Calculated properties

tetragonal thallium gallium diselenide (TlGaSe<sub>2</sub>) [I4/mcm]
functional: LDA
bulk modulus B: 39 GPa

monoclinic SnGeSiTe<sub>6</sub> [Cc]
functional: SevenNet-0 (machine-learned potential)
remark: doubtful: it relaxed to a cell whose proportions differ from the given one's by over 8%
ΔE<sub>f</sub>: -0.1 eV atom⁻¹

Mg2ZnO3 [P-3m1], +2% biaxial strain in the (0001) plane
functional: revPBE+U+D4
static relative permittivity: 9

bismuth tribromide (BiBr<sub>3</sub>), two-dimensional structure
functional: SCAN
calculated minimum direct band gap: 3.325 eV

monoclinic ordered Zr<sub>0.5</sub>Ti<sub>0.5</sub>O<sub>2</sub> [P2<sub>1</sub>/m], 6 GPa
functional: r²SCAN
remark: doubtful: the cell's symmetry or starting geometry may have kept it from a lower structure
mean atomic volume: 11 Å³/atom

trigonal HfZrS<sub>3</sub>Se [P3m1], +2% axial strain in the [0001] direction
functional: PBE+D3(BJ)
electron effective mass m*: 0.49 m_0

hexagonal silicon carbide (SiC) [P6<sub>3</sub>/mmc]
functional: PBE
mean atomic volume: 8 Å³/atom
observed: SiC (R3m): volume 10.33 Å³/atom (diffraction)

post-perovskite gallium(III) oxide
functional: r²SCAN
remark: doubtful: it includes the strain energy of another functional's geometry
energy difference ΔE with respect to the C2/m phase: 275.2 meV per atom

tetragonal La<sub>2</sub>NiZnSb<sub>4</sub> [P-4m2], (110) in-plane biaxial strain of -2.4%, no out-of-plane cell relaxation
functional: PBEsol
density of states N(E) averaged over approximately E<sub>F</sub> ± 0.2 eV: 0.306 states/eV per atom
energy relative to the unstrained structure: 16.17 meV per atom
average in-plane stress (tensile positive): -4.727 GPa

Ti2NbCo4Al5 [Pm], -0.75% biaxial strain in the (100) plane
functional: PBE
density of states N(E) averaged over approximately E<sub>F</sub> ± 0.4 eV: 0.781 states/eV per atom

rhombohedral LiAg<sub>3</sub>O<sub>2</sub> [R-3m]
functional: PBE
electron effective mass m*: 2.74 m_0

Nb2CS2, sheet
functional: r²SCAN
density of states N(E) averaged over approximately E<sub>F</sub> ± 0.2 eV: 0.272 states/eV per atom

anti-CdI2-type dititanium oxide
functional: LDA
mean atomic volume: 12 Å³/atom

hexagonal Co<sub>3</sub>AlB<sub>2</sub> [P6<sub>4</sub>22]
functional: PBE
net spin moment: 0.1 μB/atom

trigonal Sn<sub>2</sub>Si<sub>6</sub>C<sub>7</sub>Ge [P3m1], biaxial ε<sub>∥</sub> = -2%, (0001) plane
functional: PBEsol
out-of-plane strain normal to (0001): 7.101 %

fcc cobalt
functional: r²SCAN+rVV10
mean atomic volume: 11 Å³/atom
observed: volume 11.13 Å³/atom (diffraction)

skippenite (Bi<sub>2</sub>Se<sub>2</sub>Te)
functional: rVV10
mean atomic volume: 32 Å³/atom
observed: volume 29.43 Å³/atom (diffraction)

rhombohedral Zr<sub>4</sub>NbN<sub>5</sub> [R-3m]
functional: SCAN
remark: doubtful: it includes the strain energy of another functional's geometry
ΔE<sub>f</sub>: -1.8 eV atom⁻¹

triclinic Li<sub>2</sub>CuW<sub>2</sub>O<sub>8</sub> [P-1]
functional: revPBE
largest local magnetic moment (spin contribution): 0.567 μB
observed: ordered moment 0.65 μB (for Cu, at 1.5 K, by neutron diffraction, on a polycrystal)

face-centered cubic platinum
functional: r²SCAN
C44: 57.72 GPa
observed: C44 76.5 GPa (single crystal, 300 K)

hexagonal TiSiC<sub>2</sub> [P6<sub>3</sub>mc], (0001) in-plane biaxial strain of -3%, no out-of-plane cell relaxation
functional: PET-MAD-S 1.6 (machine-learned potential)
lowest optical phonon frequency at Γ (imaginary shown as negative): 118.8 1/cm

SnReS2Se2 [P3m1]
functional: LDA
remark: doubtful: it includes the strain energy of another functional's geometry
ΔE<sub>f</sub>: -0.2 eV atom⁻¹

InAsS4, sheet
functional: PBEsol
remark: doubtful: the average over energy may be far from the value at the Fermi level itself, and can even change the other way
density of states N(E) averaged over approximately E<sub>F</sub> ± 0.2 eV: 0.403 states/eV per atom

cubic MnFeNi<sub>6</sub> [Fm-3m], biaxial ε<sub>∥</sub> = -1.5%, (001) plane
functional: MACE-MPA-0 (machine-learned potential)
mean atomic volume: 11 Å³/atom

TaIrTe4 [Pmn21], -2% biaxial strain in the (001) plane
functional: PBE+D3(BJ)
energy relative to the unstrained structure: 9.678 meV per atom
average in-plane stress (tensile positive): -3.009 GPa

PtNi5 [Pmmm], -1% uniaxial strain along [001]
functional: PET-OMat-S (machine-learned potential)
mean atomic volume: 12 Å³/atom

WTiGe2 [Pmm2], -2.25% uniaxial strain along [001]
functional: PET-MAD-S 1.6 (machine-learned potential)
mean atomic volume: 16 Å³/atom

orthorhombic Pt<sub>3</sub>Mg<sub>3</sub>Ga<sub>2</sub> [Pmm2]
functional: PBE
density of states N(E) averaged over approximately E<sub>F</sub> ± 0.2 eV: 0.413 states/eV per atom

triclinic KLi<sub>4</sub>NbO<sub>5</sub> [P-1], (001) in-plane biaxial strain of +3%, no out-of-plane cell relaxation
functional: PBEsol
⟨d<sub>NN</sub>⟩: 2.014 Å
shortest Li–X distance (X in the first shell): 1.950 Å
longest center-to-vertex distance in the Li coordination polyhedron: 2.195 Å

Sc3GaO6 [R3]
functional: PBEsol
remark: doubtful
hole effective mass (harmonic mean over directions): 1.369 m_0

Ta3NbO10 [Cm], +1.5% biaxial strain in the (100) plane, other dimensions held
functional: PBEsol
remark: doubtful
hole effective mass (harmonic mean over directions): 2.202 m_0

rock-salt niobium monocarbide
functional: LDA
mean atomic volume: 11 Å³/atom
observed: volume 11.16 Å³/atom (diffraction)